Computed values

Ta5MoN6 (P-6m2) was studied in DFT-r2SCAN, where its density equals 14.01 g/cm³, its mean distance to the nearest neighbour equals 2.218 Å, its lattice constant a equals 2.936 Å, its lattice constant c equals 17.22 Å and its mean distance from the Ta site to its 6 nearest neighbours equals 2.224 Å.
Within DFT-r2SCAN, GeTiCSn (P3m1) is found to have a density of 5.611 g/cm³, a mean distance to the nearest neighbour of 2.193 Å, a lattice constant a of 3.414 Å, a lattice constant c of 7.367 Å and a mean distance from the Ti site to its first shell of neighbours of 1.974 Å.
Within PBE+D3(BJ), TaNBr (P-3m1) is found to have a density of 8.784 g/cm³, a mean distance to the nearest neighbour of 2.333 Å, a lattice constant a of 3.208 Å, a lattice constant c of 23.32 Å and a mean distance from the N site to its 6 nearest neighbours of 2.483 Å.
LiCaSnNbO6 (F-43m) was studied in DFT-PBEsol, where its density equals 4.691 g/cm³, its mean distance to the nearest neighbour equals 2.132 Å, its lattice constant a equals 7.949 Å and its mean distance from the Sn site to its 6 nearest neighbours equals 2.020 Å.
Ti3Pt (Pm-3n) was studied in DFT-r2SCAN, where its density equals 8.862 g/cm³, its mean distance to the nearest neighbour equals 2.587 Å, its lattice constant a equals 5.026 Å and its mean distance from the Pt site to its 12 nearest neighbours equals 2.809 Å. In experiments on it, a = 5.033 Å (A15).
antiperovskite Mn3ZnC was studied in DFT-PBE, where its density equals 6.943 g/cm³, its mean distance to the nearest neighbour equals 2.095 Å, its lattice constant a equals 3.869 Å and its mean distance from the Zn site to its 12 nearest neighbours equals 2.736 Å. As measured, Mn3ZnC (Pm-3m) has a = 3.92 Å (perovskite).
Within DFT-PBE, Ni4In7Sb (R3m) is found to have a density of 7.889 g/cm³, a mean distance to the nearest neighbour of 2.672 Å, a lattice constant a of 4.422 Å, a lattice constant c of 43.28 Å and a mean distance from the Ni site to its 8 nearest neighbours of 2.708 Å.
Within DFT-PBEsol, Sn2SiGeS8 (Imm2) is found to have a density of 3.932 g/cm³, a mean distance to the nearest neighbour of 2.336 Å, a lattice constant a of 8.354 Å, a lattice constant b of 8.392 Å, a lattice constant c of 7.164 Å and a mean distance from the S site to its first shell of neighbours of 2.443 Å.
Within DFT-PBE, Al3InN2As2 (P3m1) (P3m1 order with 28% unlike pairs) is found to have a density of 4.373 g/cm³, a mean distance to the nearest neighbour of 2.124 Å, a lattice constant a of 3.643 Å and a lattice constant c of 24.68 Å.
Within DFT (LDA), TiNbSi2 (Pmmm) is found to have a density of 5.607 g/cm³, a mean distance to the nearest neighbour of 2.568 Å, a lattice constant a of 3.518 Å, a lattice constant b of 3.741 Å, a lattice constant c of 4.432 Å and a mean distance from the Nb site to its 12 nearest neighbours of 2.766 Å.
La2MnAlSe6 (P4/mmm) was studied in DFT-PBEsol, where its density equals 6.066 g/cm³, its mean distance to the nearest neighbour equals 2.611 Å, its lattice constant a equals 4.862 Å, its lattice constant c equals 9.653 Å and its mean distance from the Se site to its 2 nearest neighbours equals 2.425 Å.
W3Ru2Si10 (C2/m) was studied in DFT-r2SCAN, where its density equals 8.633 g/cm³, its mean distance to the nearest neighbour equals 2.500 Å, its lattice constant a equals 19.81 Å, its lattice constant b equals 4.537 Å, its lattice constant c equals 4.475 Å and its β of the conventional cell equals 98.30 °.
Within PBE+D3(BJ), Au4Ga4S3Se5 (P3m1) is found to have a density of 6.586 g/cm³, a mean distance to the nearest neighbour of 2.455 Å, a lattice constant a of 3.894 Å, a lattice constant c of 29.92 Å and a mean distance from the Au site to its 4 nearest neighbours of 2.492 Å.
W2N (R-3m) was studied in DFT (LDA), where its density equals 17.89 g/cm³, its mean distance to the nearest neighbour equals 2.145 Å, its lattice constant a equals 2.866 Å, its lattice constant c equals 14.94 Å and its mean distance from the W site to its 3 nearest neighbours equals 2.145 Å. Experimentally, W2N (cubic, Fm-3m) has a density of 17.8 g/cm³ (298 K).
Within PBE+D3(BJ), HfTe2 (P-3m1) is found to have a density of 8.411 g/cm³, a mean distance to the nearest neighbour of 2.870 Å, a lattice constant a of 3.882 Å, a lattice constant c of 6.560 Å and a mean distance from the Hf site to its 6 nearest neighbours of 2.870 Å. In the lab, it shows a = 3.951, c = 6.658 Å.
LiGaBr4 (Cmmm) was studied in PBE+D3(BJ), where its density equals 4.369 g/cm³, its mean distance to the nearest neighbour equals 2.547 Å, its lattice constant a equals 8.404 Å, its lattice constant b equals 9.348 Å, its lattice constant c equals 3.835 Å and its mean distance from the Ga site to its 6 nearest neighbours equals 2.572 Å.
Within DFT-PBE, HgZn5O6 (P3m1) is found to have a density of 6.518 g/cm³, a mean distance to the nearest neighbour of 2.015 Å, a lattice constant a of 3.320 Å, a lattice constant c of 16.64 Å and a mean distance from the Hg site to its 4 nearest neighbours of 2.275 Å.
AsVSe2Te2 (P2/m) was studied in PBE+D3(BJ), where its density equals 6.358 g/cm³, its mean distance to the nearest neighbour equals 2.570 Å, its lattice constant a equals 5.863 Å, its lattice constant b equals 3.544 Å, its lattice constant c equals 6.778 Å and its β of the conventional cell equals 91.97 °.
Within PBE+D3(BJ), InS (R3m) is found to have a density of 4.658 g/cm³, a mean distance to the nearest neighbour of 2.533 Å, a lattice constant a of 3.880 Å, a lattice constant c of 24.10 Å and a mean distance from the S site to its 3 nearest neighbours of 2.533 Å. When InS (orthorhombic, Pnnm) is measured, the density is 5.2 g/cm³ (298 K).
Within DFT-PBEsol, Pb3SiGe4 (P3m1) is found to have a density of 6.799 g/cm³, a mean distance to the nearest neighbour of 2.569 Å, a lattice constant a of 4.318 Å, a lattice constant c of 14.22 Å and a mean distance from the Pb site to its 4 nearest neighbours of 2.727 Å.
Within DFT (LDA), KLiPb2Cl6 (P4/mmm) is found to have a density of 3.368 g/cm³, a mean distance to the nearest neighbour of 2.971 Å, a lattice constant a of 5.490 Å, a lattice constant c of 11.01 Å and a mean distance from the K site to its 12 nearest neighbours of 3.905 Å.
Sc3FeBC3 (Cm) was studied in DFT-PBE, where its density equals 4.246 g/cm³, its mean distance to the nearest neighbour equals 1.883 Å, its lattice constant a equals 12.96 Å, its lattice constant b equals 3.408 Å, its lattice constant c equals 4.467 Å and its β of the conventional cell equals 109.6 °.
Within DFT-PBEsol, ZrSe (P6_3/mmc) is found to have a density of 7.328 g/cm³, a mean distance to the nearest neighbour of 2.725 Å, a lattice constant a of 3.475 Å, a lattice constant c of 7.376 Å and a mean distance from the Zr site to its 6 nearest neighbours of 2.725 Å.
Within PBE+D3(BJ), ordered In0.5Ga0.5S (R3m) is found to have a density of 4.368 g/cm³, a mean distance to the nearest neighbour of 2.441 Å, a lattice constant a of 3.723 Å, a lattice constant c of 23.63 Å and a mean distance from the S site to its 3 nearest neighbours of 2.441 Å.
Within DFT-PBEsol, Ni3Co4 (I4/mmm) is found to have a density of 9.423 g/cm³, a mean distance to the nearest neighbour of 2.438 Å, a lattice constant a of 2.443 Å, a lattice constant c of 24.31 Å and a mean distance from the Co site to its 12 nearest neighbours of 2.443 Å.
Within DFT-r2SCAN, InB5N2Sb4 (P3m1) is found to have a density of 5.860 g/cm³, a mean distance to the nearest neighbour of 1.986 Å, a lattice constant a of 3.586 Å, a lattice constant c of 17.40 Å and a mean distance from the N site to its first shell of neighbours of 1.886 Å.
beta′-CdAg was studied in DFT-PBE, where its density equals 9.373 g/cm³, its mean distance to the nearest neighbour equals 2.938 Å, its lattice constant a equals 3.392 Å and its mean distance from the Cd site to its 8 nearest neighbours equals 2.938 Å. Experiment gives CdAg (Pm-3m) a = 3.332 Å (β, CsCl type).
Within PBE+D3(BJ), WPtS4 (P2/m) is found to have a density of 7.678 g/cm³, a mean distance to the nearest neighbour of 2.402 Å, a lattice constant a of 5.201 Å, a lattice constant b of 3.392 Å, a lattice constant c of 6.220 Å and a β of the conventional cell of 91.73 °.
Within DFT-PBEsol, Y3Sc4GaN8 (Pmmm) is found to have a density of 5.336 g/cm³, a mean distance to the nearest neighbour of 2.260 Å, a lattice constant a of 3.264 Å, a lattice constant b of 6.493 Å, a lattice constant c of 9.226 Å and a mean distance from the Ga site to its 6 nearest neighbours of 2.230 Å.
SrTi2B2O7 (R32) was studied in DFT-r2SCAN, where its density equals 2.768 g/cm³, its mean distance to the nearest neighbour equals 1.586 Å, its lattice constant a equals 5.107 Å, its lattice constant c equals 25.26 Å and its mean distance from the Ti site to its 4 nearest neighbours equals 1.925 Å.
MnFePd6 (P4/mmm) was studied in DFT-PBE, where its density equals 10.46 g/cm³, its mean distance to the nearest neighbour equals 2.743 Å, its lattice constant a equals 3.907 Å, its lattice constant c equals 7.788 Å and its mean distance from the Pd site to its 12 nearest neighbours equals 2.760 Å.
Al3Ga2P3As2 (R3m) was studied in DFT-PBEsol, where its density equals 3.612 g/cm³, its mean distance to the nearest neighbour equals 2.384 Å, its lattice constant a equals 3.919 Å, its lattice constant c equals 48.04 Å and its mean distance from the Al site to its 4 nearest neighbours equals 2.405 Å.